First-principles data

DFT-PBEsol run on monoclinic Pd3Pt2Fe4Mn (Pm, monoclinic) finished: near-Fermi-level density of states (DOS, window half-width ≈ 0.2 eV) = 0.726 states/eV per atom, spin polarization P close to the Fermi level = -51.07 %, maximum site-projected spin moment = 3.542 μB
PBE+D3(BJ) run on 2H-WSe2, under biaxial strain of +1.5% in the (0001) plane finished: E_strain = 6.122 meV atom⁻¹, average in-plane stress (tensile positive) = 3.292 GPa
DFT-PBEsol run on orthorhombic Ni4SiGe3 (Pmn2_1, orthorhombic), uniaxial strain ε = +1.5% along [001] finished: volume = 12.9 Å³/atom
DFT (r2SCAN) run on monoclinic AlInAsSb (Pm, monoclinic) (remark: without LO-TO splitting) finished: highest phonon wavenumber at q = 0 (without LO–TO splitting) = 337 cm^-1
DFT-PBE run on cubic CuS (F-43m, cubic) finished: volume = 17.9 Å³/atom [expt.: CuS (P63/mmc): volume = 17.01 Å³/atom (diffraction)]
DFT-PBE run on MnFeBr4, sheet finished: electronic density of states at the Fermi level N(EF) = 0.900 states/eV per atom, spin polarization P close to the Fermi level = -100 %, maximum site-projected spin moment = 4.525 μB
rVV10 run on hexagonal NbCrS4 (P-6m2, hexagonal), external pressure of 4 GPa (remark: doubtful) finished: wavenumber of the lowest-lying optical phonon at the Brillouin zone centre (negative if imaginary) = 35.72 cm^-1
DFT-PBE run on rhombohedral GaBP2 (R3m, rhombohedral) finished: wavenumber of the lowest-lying optical phonon at the Brillouin zone centre (negative if imaginary) = 127.7 cm^-1
DFT (r2SCAN) run on orthorhombic Sn3Ni2Fe (Cmmm, orthorhombic) finished: near-Fermi-level density of states (DOS, window half-width ≈ 0.2 eV) = 0.541 states/eV per atom
PET-OMat-S (machine-learned potential) run on NiO, two-dimensional crystal, +2.4% in-plane uniaxial strain perpendicular to the shortest lattice vector finished: E_strain = 3.801 meV atom⁻¹, 2D uniaxial stress σ (positive in tension) = 1.323 N/m
DFT-PBE run on rhombohedral NbTaGe2 (R-3m, rhombohedral) finished: in-plane ρ0 × λ (⊥ c) = 10.55 10⁻¹⁶ Ω m², c-axis resistivity–mean free path product = 13.03 10⁻¹⁶ Ω m²
DFT (r2SCAN) run on trigonal Mo3Hf3C2N4 (P-3m1, trigonal) finished: unit-cell parameter a = 3.073 Å, unit cell dimension c = 16.73 Å, mass per unit volume = 10.96 g/cm^3, average nearest-neighbor distance = 2.242 Å, minimum first-shell distance around N = 2.228 Å, largest N–ligand distance in the first coordination shell = 2.289 Å